Computed values

Task: estimate the mBEEF result for orthorhombic Bi2 Ca4 O2 Sr1 (No. 25).
Answer: volume per atom 25.7 Å³/atom

Q: What does HSE06 give for tetragonal Ag3 Ba2 Li1 Y2 (No. 107) (ε_[001] = -1.5%, uniaxial)?
A: The volume per atom is 29.4 Å³/atom.

Task: estimate the HSE06 result for orthorhombic Be2 Hg2 S1 Te3 (No. 25).
Answer: volume per atom 26.0 Å³/atom

Task: estimate the PBEsol result for BaSnO3 (R-3c).
Answer: volume per atom 14.0 Å³/atom
Experiment gives BaSnO3 (Pm-3m) a volume of 13.87 Å³/atom (diffraction).

Q: What does rigid-ion Morse (force field) give for rhombohedral Ca1 O6 Sc2 Zr1 (No. 146)?
A: The volume per atom is 12.6 Å³/atom.

Q: What does HSE06 give for Rb4OBr2 (I4/mmm)?
A: The volume per atom is 37.3 Å³/atom.
When it is measured, the volume is 36.52 Å³/atom (diffraction).

Q: What does LDA give for orthorhombic Cr1 Mg2 O8 S1 (No. 38)?
A: The volume per atom is 11.1 Å³/atom.

Q: What does PBEsol give for cubic Au1 Mg1 Pd1 Y1 (No. 216)?
A: The volume per atom is 19.2 Å³/atom.

Task: estimate the r2SCAN+D3(BJ) result for monoclinic F4 Na2 O2 W1 (No. 12).
Answer: volume per atom 14.5 Å³/atom
As measured, F4 Na2 O2 W1 (Pbcn) has a volume of 13.99 Å³/atom (diffraction).

Q: What does r2SCAN give for orthorhombic Fe2 Mn1 (No. 63) (+1.2% biaxial strain parallel to (100))?
A: The volume per atom is 10.2 Å³/atom.

Task: estimate the r2SCAN result for triclinic Cu1 Nb2 O1 S5 (No. 1) (ε_[010] = +4.5%, uniaxial).
Answer: volume per atom 21.7 Å³/atom

Q: What does r2SCAN-L give for cubic Cu4 In1 Y1 (No. 216)?
A: The volume per atom is 15.7 Å³/atom.

Task: estimate the HSE06+D3(BJ) result for monoclinic Ga3 In3 S1 Se5 (No. 8) (+1.5% biaxial strain parallel to (001)).
Answer: volume per atom 26.1 Å³/atom

Q: What does PET-MAD-S 1.6 (machine-learned potential) give for tetragonal Cu1 O1 (No. 131)?
A: The volume per atom is 10.7 Å³/atom.
In the lab, Cu1 O1 (C2/c) shows a volume of 9.85 Å³/atom (diffraction).

Task: estimate the GFN1-xTB (tight binding) result for InGa3Al2P6 (Pmm2).
Answer: volume per atom 22.5 Å³/atom

Task: estimate the r2SCAN+SOC result for orthorhombic Ca1 Pb1 Se2 (No. 65).
Answer: volume per atom 27.9 Å³/atom

Task: estimate the BEEF-vdW result for Fe2CuPt (P4/mmm).
Answer: volume per atom 13.2 Å³/atom

Q: What does r2SCAN give for tetragonal Al1 Ga2 In1 P4 (No. 111)?
A: The volume per atom is 21.6 Å³/atom.

Q: What does r2SCAN give for tetragonal Pd2 Pt1 Sc3 (No. 123)?
A: The volume per atom is 17.8 Å³/atom.

Q: What does SevenNet-l3i5 (machine-learned potential) give for AgLiHgSiS4 (I-4)?
A: The volume per atom is 22.2 Å³/atom.

Task: estimate the optB86b-vdW result for tetragonal In2 Na1 Rb1 Si2 (No. 99).
Answer: volume per atom 28.0 Å³/atom

Task: estimate the HSE06 result for LaCoAs (I41md).
Answer: volume per atom 21.6 Å³/atom

Q: What does PBEsol give for chalcopyrite Ga0.5Al0.5P?
A: The volume per atom is 20.3 Å³/atom.

Task: estimate the optB88-vdW result for rhombohedral C4 Ge1 Si3 Sn2 (No. 160) (pressurized to 6 GPa).
Answer: volume per atom 14.3 Å³/atom